{"compound": "lanthanum ferrite (LaFeO3)", "space_group": "#167", "system": "starting from the R3c structure", "method": "PBE+rVV10L", "calculated band-gap energy [eV]": 0.00}
{"compound": "B20 manganese monosilicide", "system": "biaxial ε_∥ = +0.5%, (001) plane", "method": "PBEsol", "cell volume per atom [A^3/atom]": 11.3, "observed": "unstrained MnSi (P213): volume 11.82 Å³/atom (diffraction)"}
{"compound": "AuCs", "space_group": "Pm-3m", "method": "MS2", "cell volume per atom [A^3/atom]": 38.9, "observed": "volume 38.71 Å³/atom (diffraction)"}
{"compound": "antiperovskite La3AlC", "method": "PBEsol", "compression modulus [GPa]": 60}
{"compound": "Ba3ZrTi2O9", "space_group": "#123", "method": "PBEsol", "remark": "doubtful", "m_h* (harmonic average over directions) [m_0]": 1.237}
{"compound": "SnMgO2", "system": "nanosheet, strained -2% along both in-plane axes", "method": "r²SCAN", "electron band mass [m_0]": 0.64}
{"compound": "ZnGaAlSe4", "space_group": "#82", "system": "at 0.5 GPa", "method": "r²SCAN", "lowest optical phonon frequency at Γ (imaginary shown as negative) [cm-1]": 83.05, "direction-averaged optical dielectric constant": 6.179, "long-wavelength index of refraction (isotropic average)": 2.486, "birefringence Δn (n_e − n_o)": 0.029}
{"compound": "Hf3Se5S", "system": "sheet", "method": "PBE", "EA [eV]": 4.95}
{"compound": "ferric chloride (FeCl3)", "system": "nanosheet", "method": "r²SCAN", "EA [eV]": 6.41}
{"compound": "Ge3C", "space_group": "#186", "system": "biaxial ε_∥ = +1.5%, (0001) plane", "method": "optB88-vdW", "calculated band-gap energy [eV]": 0.00}
{"compound": "Ca2CuO2Cl2", "space_group": "I4/mmm", "system": "-1.2% biaxial strain in the (001) plane", "method": "PBEsol", "cell length a [Å]": 3.784, "c [Å]": 15.18, "mass density [g cm⁻³]": 3.769, "average distance from each atom to its closest neighbor [Å]": 2.302, "shortest bond length from O to its first coordination sphere [Å]": 1.892, "longest O–neighbour distance in the first coordination sphere [Å]": 1.892, "observed": "unstrained Ca2CuO2Cl2 (tetragonal K2NiF4-type, I4/mmm): a = 3.867, c = 15.041 Å (300 K, diffraction)"}
{"compound": "sodium niobate (NaNbO3)", "space_group": "#38", "method": "MACE-MPA-0 (machine-learned potential)", "formation energy [eV per atom]": -2.57, "observed": "NaNbO3 (Pbcm): formation enthalpy -1315.9 kJ/mol (298 K)"}
{"compound": "In2GaAlO6", "space_group": "P-6m2", "method": "HSE06@PBE", "calculated band-gap energy [eV]": 3.45}
{"compound": "Co2ZrSi2", "space_group": "I4/mmm", "system": "+1.5% uniaxial strain along [001]", "method": "PBEsol", "cell volume per atom [A^3/atom]": 13.3}
{"compound": "Mg3PAs", "space_group": "#25", "system": "biaxial ε_∥ = +3%, (010) plane", "method": "GW (G0W0@PBE)", "calculated direct band gap [eV]": 1.905}
{"compound": "HgZnSe2", "space_group": "#156", "method": "PBE", "elastic constant C44 [GPa]": 16.09, "VRH Poisson's ratio": 0.334, "longitudinal wave speed c_L in a polycrystal [km/s]": 3.321, "speed of sound (shear waves, polycrystal) [km/s]": 1.657, "θ_D from the mean sound velocity [K]": 184.5}
{"compound": "silicon-I", "method": "r²SCAN", "modulus of rigidity (Hill average) [GPa]": 69.36, "aggregate Young's modulus Y (VRH) [GPa]": 168.2, "elastic constant C11 [GPa]": 168.8, "elastic constant C12 [GPa]": 61.84, "elastic constant C44 [GPa]": 82.51, "observed": "shear modulus 66.6 GPa (isotropic aggregate from single-crystal elastic constants), Young's modulus 160 GPa (300 K, nominal value), C11 165.7 GPa (diamond cubic, single crystal, 300 K, picosecond acoustics phonon imaging), C12 64 GPa (cubic, single crystal, 298 K, adiabatic), C44 79.51 GPa (298 K)"}
{"compound": "LaHg2", "space_group": "#191", "system": "-3% biaxial strain in (0001), no Poisson relaxation", "method": "PET-OMat-S (machine-learned potential)", "lowest optical phonon frequency at Γ (imaginary shown as negative) [cm-1]": 38.10}
{"compound": "CoRu", "space_group": "#166", "method": "PBEsol", "cell volume per atom [A^3/atom]": 11.9}
{"compound": "PbSrCuO3", "space_group": "Imm2", "method": "SevenNet-l3i5 (machine-learned potential)", "remark": "without LO-TO splitting", "top zone-centre optical mode [cm-1]": 489}
{"compound": "Al3Ga3WO12", "space_group": "#146", "system": "at 3 GPa", "method": "PBEsol", "cell volume per atom [A^3/atom]": 9.4}
{"compound": "Ta3VO10", "space_group": "#6", "system": "at 3 GPa", "method": "WC", "m_h* (harmonic average over directions) [m_0]": 2.127}
{"compound": "CoAg", "space_group": "R-3m", "system": "spins alternating (0001) planes", "method": "PBEsol", "cell volume per atom [A^3/atom]": 13.7}
{"compound": "LaGdCuO4", "space_group": "#65", "method": "PBEsol", "density of states within about 0.4 eV of the Fermi energy [states/eV per atom]": 0.163, "spin polarisation near the Fermi level [%]": 21.47, "highest spin moment of any atom [μ_B]": 6.774, "relative energy E_rel (reference: I4mm ordering) [meV atom⁻¹]": 3.257}
{"compound": "CrTaSe4", "system": "nanosheet", "method": "PBE", "magnetization M [Bohr magnetons per atom]": 0.42}
{"compound": "Ge3Si2", "space_group": "#166", "system": "biaxial ε_∥ = +2.4%, (0001) plane", "method": "r²SCAN", "E(ε) − E(0) [meV atom⁻¹]": 15.16, "mean in-plane stress σ_∥ (positive = tensile) [GPa]": 4.466}
{"compound": "Sn3GeTe8", "space_group": "#10", "method": "HSE06", "calculated band-gap energy [eV]": 0.00}
{"compound": "Al6WO12", "space_group": "#148", "method": "LDA", "remark": "doubtful", "m_h* (harmonic average over directions) [m_0]": 0.995}
{"compound": "LiZnP", "space_group": "F-43m", "method": "PBEsol", "m_h* (harmonic average over directions) [m_0]": 0.220}
{"compound": "Hf2Zr2AuCu", "space_group": "#12", "system": "biaxial ε_∥ = -1.5%, (010) plane", "method": "PBEsol", "cell volume per atom [A^3/atom]": 19.0}
{"compound": "Ge4SSe3", "space_group": "P4/mmm", "method": "PBEsol", "formation energy [eV per atom]": -0.25}
{"compound": "C", "system": "sheet, -3% biaxial strain in its plane", "method": "LDA", "remark": "doubtful", "WF [eV]": 4.21}